DFT results

compound	symmetry	system	theory	result	measured
UNi₄Zn	F4̄3m	Mg-for-Zn substitution, 1 out of 4	r2SCAN	unit-cell edge length a 6.812 Å; average bond length at the dopant site (16 nearest neighbors) 2.862 Å; relative change in volume per atom 0.891 %	-
KO₃Br	R3m	-	r2SCAN	unit-cell edge length a 5.957 Å; unit cell dimension c 8.195 Å; theoretical density 3.303 g/cm3; mean nearest-neighbour distance 1.915 Å; min. internuclear distance 1.673 Å	a = 6.01, c = 8.162 Å (295 K, powder X-ray diffraction), density = 3.24 g/cm³
ZrV2O7	Pa-3	In substituting for Zr, 1 in 4	r2SCAN	unit-cell edge length a 8.935 Å; average bond length at the dopant site (6 nearest neighbors) 2.129 Å; relative change in volume per atom 0.700 %	-
cobalt pyroborate	P1̄	-	HSE06	unit-cell edge length a 3.185 Å; unit-cell parameter b 6.164 Å; unit cell dimension c 9.250 Å	-
ytterbium vanadate	I4₁/amd	Ti-for-Yb substitution, 1 out of 6	PBEsol	unit-cell edge length a 6.938 Å; unit cell dimension c 6.130 Å; average bond length at the dopant site (8 nearest neighbors) 2.196 Å; relative change in volume per atom -2.288 %	-
PdSe₂O₅	C2/c	Cu-for-Pd substitution, 1 out of 4	r2SCAN+rVV10	unit-cell edge length a 12.18 Å; unit-cell parameter b 5.440 Å; unit cell dimension c 7.241 Å; average bond length at the dopant site (4 nearest neighbors) 1.939 Å; relative change in volume per atom -1.025 %	-
Ta₄NbW₁₁	P4̄m2	-	r2SCAN	unit-cell edge length a 4.528 Å; unit cell dimension c 12.81 Å	-
Mg6Pt5Au	P2/m	Ag substituting for Mg (next to 2 Au, 4 Mg and 6 Pt), 1 in 12	r2SCAN	unit-cell edge length a 4.657 Å; unit-cell parameter b 5.922 Å; unit cell dimension c 6.933 Å; average bond length at the dopant site (12 nearest neighbors) 2.841 Å; relative change in volume per atom 0.293 %	-
γ-Nb4N3	I4/mmm	Mg substituting for Nb (5-fold site), 5% Mg	r2SCAN	unit-cell edge length a 4.390 Å; unit cell dimension c 8.618 Å; average bond length at the dopant site (5 nearest neighbors) 2.167 Å; relative change in volume per atom -0.222 %	-
Co₆BGe₂	P6̄2m	-	r2SCAN	unit-cell edge length a 6.325 Å; unit cell dimension c 2.765 Å	-
NiAlGe	F-43m	Co substituting for Ni, 1 in 8	r2SCAN	unit-cell edge length a 5.588 Å; average bond length at the dopant site (8 nearest neighbors) 2.400 Å; relative change in volume per atom -0.163 %	-
Zn₃SSeTe	Pm	-	HSE06	unit-cell edge length a 7.045 Å; unit-cell parameter b 4.078 Å; unit cell dimension c 9.967 Å	-